Calculated properties

Crystal	Space group	System	Functional	Remark	Volume [A^3/atom]	experiment
ScGe	Cmcm	+1.6% biaxial strain in the (001) plane	GGA-PBEsol	-	19.0	-
TaRhPt	P63/mmc	-	HSE12s	-	15.3	-
Pd2CuZn5	I4/mmm	-	DFT-LDA	-	13.0	-
PrAuSn	P63mc	-	optPBE-vdW	-	25.9	-
MgO	Fm-3m	-	PBEsol+D3(BJ)	-	9.3	volume 9.34 Å³/atom (296 K, diffraction)
ordered Ga0.4Al0.6P	Imm2	-	DFT-LDA	-	20.1	-
HfNb2TaN4	P3m1	-	GGA-PBEsol	-	10.7	-
GaNbO4	C2/m	+1.5% biaxial strain in the (010) plane	HSE	-	12.6	unstrained GaNbO4 (C2): volume 12.59 Å³/atom (diffraction)
CaTiF6	Fm-3m	-	HSE	-	17.6	CaTiF6 (R-3m): volume 16.99 Å³/atom (diffraction)
Hf3Zr2SSe9	P3m1	-	r2SCAN+rVV10+SOC	-	25.1	-
In2GaAsSb2	P-4m2	-	AM05	-	30.7	-
MoCo6Ga	P4/mmm	-	r²SCAN	-	11.0	-
ordered Cd0.4Zn0.6S	R3m	-	GGA-PBEsol	-	21.3	-
Nb6PtSn	Pm-3	-	HSEsol	-	17.3	-
wolframite-type NiMoO4	-	-1.2% uniaxial strain along [100]	PET-OMat-S (machine-learned potential)	not the ground state	10.9	-
Zr2Te	P63/mmc	-	SCAN	-	24.3	-